First-principles data

We ran r²SCAN on Cd substituting for Li in LiNb3O8 in P21/m (1 in 4) and found that its cell length a is 3.816 Å, its b-axis lattice constant is 8.877 Å, its cell parameter along the c axis is 10.64 Å, its average distance from the dopant site to its 3 nearest neighbors is 2.044 Å and its relative change in mean atomic volume is 2.249 %. We ran PBEsol on a neutral Al-on-Cr antisite in CrGa2AlO6 in R3 (40-atom cell) and found that its total magnetic moment per cell is 9 μB and its maximum atom-resolved spin moment is 2.499 μB. We ran HSE06 on FrCuCl₃ in No. 15 and found that its calculated gap between the highest occupied and lowest unoccupied levels is 2.769 eV and its maximum atom-resolved spin moment is 0.661 μB. When the point defect Te_{P} in B₂NP in No. 26 (sublattice concentration 1/16) is calculated with r²SCAN, the cell length a is 2.919 Å, the b-axis lattice constant is 5.049 Å, the cell parameter along the c axis is 4.803 Å, the average distance from the dopant site to its 4 nearest neighbors is 2.134 Å and the relative change in mean atomic volume is 1.924 %. We ran r²SCAN on the point defect V_{Y} (q = 0) in Y₂PdGe₂ in No. 127 (30-atom simulation cell) and found that its D(E) averaged from about 0.4 eV below to about 0.4 eV above E_F is 0.537 states/eV per atom. We ran PBEsol on the point defect S_{O} (site 2 of 6) in Ca₄LaB₃O₁₀ in No. 8 (x_S = 10%) and found that its calculated largest eigenvalue gap in the neighborhood of the Fermi level is 3.334 eV and its calculated gap between the highest occupied and lowest unoccupied levels is 3.334 eV. When the (112̄0) Hf₄SbAs₂P surface in No. 187 (7.5 Å thick) is calculated with HSE06, the D(E) averaged from about 0.2 eV below to about 0.2 eV above E_F is 0.417 states/eV per atom. We ran PBEsol on the point defect Sb_{Co} in dicobalt boride in No. 140 (sublattice concentration 1/16) (remark: doubtful: two programs disagree under PBEsol) and found that its total magnetic moment per cell is 11.46 μB. When a neutral Cl-on-Pb antisite in La2PbCl2 in P-3m1 (30-atom cell) is calculated with r²SCAN+D3(BJ), the average outward breathing displacement of the defect's nearest neighbours is 0.275 Å and the max. displacement of host atoms is 0.301 Å. We ran HSE06 on Co₂Te₂ClBr in No. 25 (remark: doubtful: it includes the strain energy of another functional's geometry) and found that its E_form is -0.42 eV atom⁻¹. When the (112̄0) SrCoSeO₆ surface in No. 149 (7.3 Å thick) is calculated with r²SCAN, the maximum atom-resolved spin moment is 1.963 μB. When Bi substituting for Si in Pt3Si in C2/m (1 in 8) is calculated with r²SCAN+rVV10, the substitution energy E_sub is 3.13 eV. We ran PBEsol on the point defect In_{Ga} (next to 8 Ga and 4 La) in LaScGa₆ in No. 123 (sublattice concentration 1/24) and found that its D(E) averaged from about 0.4 eV below to about 0.4 eV above E_F is 0.444 states/eV per atom. When Ge substituting for Si in FeAl3Si2 in Pbcn (1 in 8) is calculated with r²SCAN+rVV10, the D(E) averaged from about 0.4 eV below to about 0.4 eV above E_F is 0.245 states/eV per atom. When Hf₂Ti₂Mn₃Ir in No. 47 is calculated with PBEsol, the mean atomic volume is 14.5 Å³/atom. We ran PBEsol+U on the (001) surface of scheelite-type ScVO4 in I41/a (5.3 Å film) and found that its surface energy γ is 0.60 J m-2. We ran HSE06 on the point defect Hᵢ (q = 0) in LaGaSe₂ in No. 31 (32-atom simulation cell) and found that its calculated largest eigenvalue gap in the neighborhood of the Fermi level is 1.403 eV and its calculated gap between the highest occupied and lowest unoccupied levels is 0.000 eV. We ran LDA on BaCaZn in No. 107 (remark: without LO-TO splitting) and found that its highest optical phonon frequency at Γ is 161 cm^-1. When the point defect Zr_{Sc} (q = 0) (site 3 of 4) in Sc₉ZrAl₂ in No. 123 (24-atom simulation cell) is calculated with rSCAN, the D(E) averaged from about 0.4 eV below to about 0.4 eV above E_F is 1.219 states/eV per atom. We ran r²SCAN on the point defect V_{Rh} (q = 0) in RhPdCuAl in No. 216 (32-atom cell, μ_i = μ_i(pure element)) and found that its ΔE_f is 1.55 eV. When the point defect Inᵢ (q = 0) in InGa₃Te₃S in No. 156 (32-atom cell, μ_i = μ_i(pure element)) is calculated with HSE06+D3(BJ) (remark: doubtful: it includes the strain energy of another functional's geometry), the ΔE_f is 1.29 eV. We ran HSE06 on the (100) Fe₃Al₂ surface in No. 43 (6.4 Å thick) (remark: doubtful: the cells may differ in a second way, such as a distortion that only some of them made, so their differences needn't come from the stated change) and found that its D(E) averaged from about 0.2 eV below to about 0.2 eV above E_F is 0.278 states/eV per atom, its spin polarisation near the Fermi level is -11.01 % and its maximum atom-resolved spin moment is 3.141 μB. We ran r²SCAN on SnSi4 in C2/c and found that its cell length a is 5.652 Å, its b-axis lattice constant is 28.49 Å and its cell parameter along the c axis is 3.993 Å. We ran LDA on the point defect N_{S} (3-fold site) in TlCuHfS₃ in No. 63 (sublattice concentration 1/18) (remark: doubtful: it includes the strain energy of another functional's geometry) and found that its substitution energy E_sub is 1.40 eV. When the (112̄0) RhPd₂In₆ surface in No. 164 (4.5 Å thick) is calculated with HSE06 (remark: doubtful), the D(E) averaged from about 0.2 eV below to about 0.2 eV above E_F is 0.495 states/eV per atom. We ran HSE06 on the point defect Bi_{Te} in SrAgTeF in No. 129 (sublattice concentration 1/8) (remark: doubtful) and found that its total magnetic moment per cell is 1 μB. We ran HSE06 on the (101̄0) Nb₂Ni₃Si surface in No. 194 (8.3 Å thick) (remark: doubtful: it includes the strain energy of another functional's geometry) and found that its surface energy γ is 2.44 J m-2. When a neutral Nb interstitial in Nb2MoSe6 in P-1 (36-atom cell, from the pure elements) is calculated with SCAN+rVV10 (remark: doubtful: it includes the strain energy of another functional's geometry), the ΔE_f is 0.13 eV. When Zr₅Ru₄Ni in No. 123 is calculated with HSE06, the calculated energy gap is 0.00 eV. When the (010) α-lithium iridate surface (8.4 Å thick) is calculated with HISS+SOC, the calculated minimum vertical band gap is 1.526 eV. When bulk Li2IrO3 (C2/m) is measured, the band gap is 0.34 eV (optical conductivity onset). When strontium orthovanadate in No. 5 is calculated with PBEsol (remark: doubtful), the electron effective mass m* is 2.02 m_e. When Ba₂Mg₂AsPH₂ in No. 157 is calculated with PET-MAD-S 1.6 (machine-learned potential), the incompressibility is 40 GPa.